First-principles data

Ni5Cu (P4/mmm) by r2SCAN -> density of states within about 0.2 eV of the Fermi level 1.164 states/eV per atom, spin polarisation near the Fermi level -76.09 %, largest spin moment on one atom 0.750 μB
hexagonal ScBiIn2O6 (#187) by r2SCAN -> volume 14.1 Å³ per atom
tetragonal ordered Cd0.4Zn0.6Te (#119) by r²SCANh -> calculated band gap 1.94 eV [expt.: Cd0.4Zn0.6Te (alloy, zinc blende, F-43m): optical gap = 1.7 eV (film, direct; thermally evaporated, annealed at 400 C in Ar, UV-VIS-NIR spectroscopy)]
2H-tungsten telluride, under an applied pressure of 3 GPa by TM (remark: doubtful) -> hole mass (harmonic mean over directions) 1.162 m_e
rhombohedral Hg2CrAl3O8 (#166) by HSE06 -> calculated band gap 2.88 eV
rhombohedral Rh2Li3 (#166), under an applied pressure of 4 GPa by BEEF-vdW -> volume 14.2 Å³ per atom
monoclinic Ge2MnSe4 (#12), parallel spin alignment by rev-vdW-DF2 -> volume 22.0 Å³ per atom
monoclinic C6H6N2OS2 (#4), under an applied pressure of 2 GPa by r²SCAN+D3(BJ) -> lattice constant a 8.771 Å, lattice constant b 4.510 Å, lattice constant c 9.743 Å, density 1.805 g/cm³, mean distance to the nearest neighbour 1.212 Å, shortest distance from H to its first shell of neighbours 1.012 Å
rhombohedral Ru2Co3Si10 (#166), under an applied pressure of 2.5 GPa by r2SCAN -> volume 13.3 Å³ per atom
cubic gallium(III) phosphide (#205), lattice parameters set to GaAs values by PET-OMAD-S (machine-learned potential) -> shear modulus (Hill average) 46.76 GPa, Young's modulus (Hill average) 101.5 GPa, elastic constant C11 97.83 GPa, elastic constant C12 12.35 GPa, elastic constant C44 49.64 GPa, Poisson's ratio (Hill average) 0.086 [expt.: unstrained GaP (F-43m): shear modulus = 56.5 GPa, Poisson's ratio = 0.305 (298 K); unstrained GaP (zincblende, F-43m): Young's modulus = 142.9 GPa (isotropic polycrystal average)]
Cu9In2Ge (P4/mmm), -1% biaxial strain in the (110) plane by PET-OMAD-S (machine-learned potential) -> volume 13.0 Å³ per atom
W2B (I4/mcm), at 3 GPa by r2SCAN -> volume 12.2 Å³ per atom [expt.: W2B (I4/mcm) at ambient pressure: volume = 12.26 Å³/atom (diffraction)]
Ni8SbP2 (C2/m) by HSE06 -> calculated band gap 0.00 eV
orthorhombic ordered Be2Hf0.25Zr0.75 (#69) by r²SCAN+SOC -> volume 13.5 Å³ per atom
tetragonal Zr2N2O (#139) by SevenNet-l3i5+D3(BJ) (machine-learned potential) -> bulk modulus 146 GPa
monoclinic K7In5Sb4O16 (#3) by r2SCAN (remark: doubtful) -> hole mass (harmonic mean over directions) 1.806 m_e